First-principles data

Hf substituting for V in Na3VF6 (P21/c) (1 in 4) was studied in r²SCAN+D3(BJ), where its calculated largest energy gap near the Fermi level equals 4.534 eV and its calculated energy separation between the highest filled and lowest empty states equals 0.000 eV.

Within BEEF-vdW, RbVN2 (Fd-3m, cubic) is found to have a calculated largest energy gap near the Fermi level of 0.560 eV and a calculated energy separation between the highest filled and lowest empty states of 0.560 eV.

Measurements on ScNiSb (F-43m) find a band gap of 0.38 eV (Arrhenius fit of resistivity). Within DFT-LDA, half-Heusler ScNiSb (F-43m) is found to have a calculated largest energy gap near the Fermi level of 0.267 eV and a calculated energy separation between the highest filled and lowest empty states of 0.267 eV.

Neutral Li_i in Li2TlMnBr6 (P-1, triclinic) (30 atoms/cell) was studied in B1WC, where its calculated largest energy gap near the Fermi level equals 1.750 eV, its total spin magnetic moment of the cell equals 13 Bohr magnetons and its maximum spin magnetic moment on a single atom equals 4.485 Bohr magnetons.

Experimentally, Hf3N4 (I-43d) has a band gap of 1.8 eV (cubic (c-Hf3N4)). cubic trihafnium tetranitride (I-43d, cubic) was studied in PBE0-1/3, where its calculated largest energy gap near the Fermi level equals 3.239 eV and its calculated energy separation between the highest filled and lowest empty states equals 3.239 eV.

A neutral Se-on-Te antisite in Rb2TeSe2 (Cc) (30-atom cell) was studied in TASK, where its calculated largest energy gap near the Fermi level equals 1.446 eV and its calculated energy separation between the highest filled and lowest empty states equals 1.446 eV.

Experiment gives GaS (3-layer polytype, R-3m) a band gap of 2.55 eV (film, room-temperature photoluminescence). Within r²SCAN+D3(BJ), Ca_Ga in gallium monosulfide (R-3m, rhombohedral) (1/14 substitution) is found to have a calculated largest energy gap near the Fermi level of 1.605 eV and a calculated energy separation between the highest filled and lowest empty states of 0.000 eV.

Ag substituting for Cd in Cs4CdZnPb2 (C2/m) (1 in 4) was studied in HSE, where its calculated largest energy gap near the Fermi level equals 0.274 eV, its total spin magnetic moment of the cell equals 1 Bohr magnetons and its maximum spin magnetic moment on a single atom equals 0.114 Bohr magnetons.

Experiment gives undoped PbSnS2 (Pnma) an optical gap of 1.05 eV. Within HSE, Ga_Sn in PbSnS2 (R3m, rhombohedral) (1/7 substitution) is found to have a calculated largest energy gap near the Fermi level of 0.238 eV and a calculated energy separation between the highest filled and lowest empty states of 0.000 eV.

F_O in AuO (I41/a, tetragonal) (1/16 substitution) was studied in HSE, where its calculated largest energy gap near the Fermi level equals 0.784 eV.

Within vdW-DF-cx, neutral Vac_Ta in Ca2LaTaN4 (Pmn21, orthorhombic) (32 atoms/cell) (remark: doubtful) is found to have a calculated largest energy gap near the Fermi level of 1.719 eV.

Within r²SCAN, Pb_Al in AgAlSiS4 (I-4, tetragonal) (1/5 substitution) is found to have a calculated largest energy gap near the Fermi level of 2.162 eV and a calculated energy separation between the highest filled and lowest empty states of 0.210 eV.

Ga7Te10 (R32, rhombohedral) was studied in DFT-LDA, where its calculated largest energy gap near the Fermi level equals 0.815 eV and its calculated energy separation between the highest filled and lowest empty states equals 0.815 eV.

Sb substituting for Se in a sheet of CrSeBr (1 in 12) was studied in HISS, where its calculated largest energy gap near the Fermi level equals 1.292 eV, its calculated energy separation between the highest filled and lowest empty states equals 1.292 eV, its total spin magnetic moment of the cell equals 37 Bohr magnetons and its maximum spin magnetic moment on a single atom equals 3.367 Bohr magnetons.

Within HSE06+D3(BJ), As5Te7I (P1, triclinic) is found to have a calculated largest energy gap near the Fermi level of 0.667 eV and a calculated energy separation between the highest filled and lowest empty states of 0.667 eV.

S substituting for O (site 1 of 4) in SrGa4O7 (C2/c) (1 in 14) was studied in HSE, where its calculated largest energy gap near the Fermi level equals 3.083 eV and its calculated energy separation between the highest filled and lowest empty states equals 3.083 eV.